crystal  space group  system  functional  remark  result  expt.
rhombohedral Ca₃Al₂O₆  R-3c, no. 167  -  hybrid DFT (HSE06)  -  volume 14 Å³/atom  Ca3Al2O6 (Pm-3m): volume 13.43 Å³/atom (diffraction)
rhombohedral TlSbF₆  R-3m, no. 166  -  r²SCAN+rVV10  -  energy of formation -2.5 eV/atom  -
hexagonal Sc₆As₅Te  P6₃/mmc, no. 194  -  Meep, on r²SCAN  -  wire-grid extinction ratio at 365 nm 27.7 dB; wire-grid transmittance at 365 nm 65 %  -
tetragonal Ag₂HgSiS₄  I-42m, no. 121  -  hybrid DFT (HSE06)  -  calculated band gap 1.6 eV  -
YZnAsO  P4/nmm  -  DFT (r2SCAN)  -  energy of formation -2.0 eV/atom  -
monoclinic Hg₂ZnTe₃  Cc, no. 9  -  hybrid DFT (HSE06)  -  calculated band gap 0.6 eV  -
orthorhombic TcP₃  Pnma, no. 62  -  r²SCAN, averaged at 300 K, over all directions  -  mean hole mass 1.02 mₑ  -
PbSc2S4  Pnma  -  hybrid DFT (HSE06)  -  calculated band gap 2.4 eV  -
tetragonal LaYIn₆  P4/mmm, no. 123  -  DFT (r2SCAN)  -  volume 26 Å³/atom  -
HfZrC  C2/m  -  Ziman's formula (on r²SCAN's electron-phonon coupling, with PBEsol's spin-orbit correction)  -  rise of the phonon-limited resistivity with temperature at 300 K 0.399 % per K  -
tetragonal Ag₈Al  I4/mmm, no. 139  -  DFT (r2SCAN)  -  volume 17 Å³/atom  -
monoclinic Ca₂Mn₃O₈  C2/m, no. 12  temperature: 300  hybrid DFT (HSE06)  without scattering by spins  lattice thermal conductivity in its best direction at 300 K by the Boltzmann equation in HSE06 20.50 W/(m K); mean lattice thermal conductivity with one isotope of each element at 300 K by the Boltzmann equation in HSE06 16.62 W/(m K); lattice thermal conductivity along a at 300 K by the Boltzmann equation in HSE06 12.35 W/(m K); lattice thermal conductivity along b at 300 K by the Boltzmann equation in HSE06 17.22 W/(m K); lattice thermal conductivity along c at 300 K by the Boltzmann equation in HSE06 20.43 W/(m K)  -